First-principles data

PBE0@PBE predicts that SnGeS4 (I-4) (+2.4% uniaxial strain along [100]) has a computed E_gap of 3.80 eV.
AM05 predicts that zinc-blende Si₀.₅Ge₀.₅ has a bulk modulus K of 80 GPa.
PBEsol gives LuNi2B2C (I4/mmm) (+1.5% biaxial strain in the (001) plane) a unit-cell parameter a of 3.483 Å, a unit cell dimension c of 10.32 Å, a ρ_calc of 8.653 g/cm³, a mean nearest-neighbour distance of 1.840 Å, a min. Ni–1NN distance of 2.053 Å and a first-shell Ni bond distance (max.) of 2.053 Å. Experiment gives unstrained LuNi2B2C (I4/mmm) a = 3.463 Å (298 K).
r2SCAN+rVV10 predicts that H₂NiO₂ (P-3m1) (initial space group P-3m1) has a formation energy per atom of -1.15 eV/atom. In the lab, it shows a formation enthalpy of -529.7 kJ/mol, or -1.098 eV/atom (298 K).
PBE predicts that Pt₃In₃Sn₂ (Pmm2) (ε_biax = -0.5% in the (100) plane) (remark: doubtful: the k-mesh, or the interpolation on it, may be too coarse) has a unit-cell parameter a of 3.042 Å, a lattice parameter b of 8.582 Å, a unit cell dimension c of 7.053 Å, a ρ_calc of 10.53 g/cm³, a mean nearest-neighbour distance of 2.792 Å and a min. In–1NN distance of 2.767 Å.
PBE predicts that Pb2SnTiO6 (P4/mmm) (remark: doubtful) has an effective mass of electrons of 0.75 m_e.
SevenNet-l3i5 (machine-learned potential) predicts that BaHfZn₂ (P4/mmm) ([110] axis strained uniaxially by -2%) (remark: doubtful: it relaxed to a cell whose proportions differ from the given one's by over 8%) has a lowest ω_opt(Γ) (< 0 if imaginary) of 61.31 1/cm.
r2SCAN gives clinopyroxene magnesium metagermanate ([001] axis strained uniaxially by +2.4%) an effective mass of electrons of 0.37 m_e.
PBE predicts that CsRbTiCl₆ (F-43m) (at the lattice parameters of CsRbZrCl₆) (remark: without LO-TO splitting) has a maximum zone-center phonon frequency (no LO-TO splitting) of 311 1/cm.
PBEsol gives Fe₂PtPd (Pmmm) a formation energy per atom of -0.12 eV/atom.
PBEsol predicts that HgZn₅STe₅ (P3m1) has a lowest ω_opt(Γ) (< 0 if imaginary) of 19.48 1/cm.
PET-MAD-S 1.6 (machine-learned potential) predicts that indium phosphide (InP) (P-6m2) has a cell volume per atom of 21.6 Å³ per atom. As measured, InP (F-43m) has a volume of 25.03 Å³/atom (diffraction).
PBEsol gives HfNb₃N₄ (Cm) a D(E) averaged from about 0.4 eV below to about 0.4 eV above EF of 0.318 states/eV per atom.
PET-MAD-S 1.6 (machine-learned potential) gives PbGe3 (P3m1) (on the lattice of SnGe3) (remark: without LO-TO splitting) a maximum zone-center phonon frequency (no LO-TO splitting) of 281 1/cm.
r2SCAN gives HfNbTi₂Si₄ (Pmmm) (pressurized to 4 GPa) a computed E_gap of 0.00 eV.
SevenNet-l3i5 (machine-learned potential) predicts that BaAl₂ZrO₆ (P4/mmm) has an elastic stiffness constant C44 of 120.0 GPa, a ν_VRH of 0.261, a vL (polycrystal) of 7.491 km/s, a S-wave velocity of the polycrystalline material of 4.258 km/s and an elastic-constant Debye temperature TD of 638.2 K.